DFT results

* MgSiSe3, 2D sheet: PBEsol+SOC density of states within about 0.2 eV of the Fermi level 0.337 states/eV per atom
* La2CoAlO6 in P4/mmm, -1% biaxial strain in the (100) plane: PBE (remark: doubtful: the k-mesh, or the interpolation on it, may be too coarse) magnetic moment 0.02 μB per atom
* Ca3Ti2SnO9 in P4/mmm: optB88-vdW computed band gap 1.88 eV
* GaAlO3 in R3c: PBE computed smallest direct gap 3.575 eV; vs experiment: GaAlO3 (alloy, R-3c): band gap 6.45 eV (film, XPS energy-loss onset)
* CaLa2VO6 in R-3: PBE+U largest spin moment on one atom 0.970 μB
* Ga2NSb in Cm: PBEsol formation energy -0.02 eV per atom
* LiInPCl in R3m: PBE+D3(BJ) volume 22.2 Å³ per atom
* Sr2TiNbO6 in P4/mmm: TPSS (remark: doubtful: it includes the strain energy of another functional's geometry) formation energy -3.01 eV per atom